DFT results

In4AuNi3 (space group #229); r²SCAN+rVV10; volume 16.2 Å³/atom
Ga4BAs5 (space group #160); PET-OMat-S (machine-learned potential); volume 21.8 Å³/atom
Ru2Rh (space group P63/mmc); OFR2; volume 13.5 Å³/atom
ordered Si0.5Ge0.5 (space group #115), +2% axial strain in the [100] direction; PBEsol; volume 21.5 Å³/atom
Rb2Na2SeTe (space group P4mm); PBEsol; volume 33.3 Å³/atom
beta-tungsten; TM; volume 16.1 Å³/atom [experiment: volume = 16.42 Å³/atom (diffraction)]
L12 ZrPt3 (space group Pm-3m); PBEsol; volume 16.0 Å³/atom [experiment: volume = 15.88 Å³/atom (diffraction)]
AlGa2P3 (space group #156); LDA; volume 20.1 Å³/atom
Be2Si2P3Sb (space group #5); HSE06; volume 18.3 Å³/atom
Zr4O (space group #221); PBEsol; volume 18.2 Å³/atom
Al4CuTi (space group #156); EAM (force field); volume 16.2 Å³/atom
WMo2Ta6Ti3 (space group #71); HSE06; volume 17.1 Å³/atom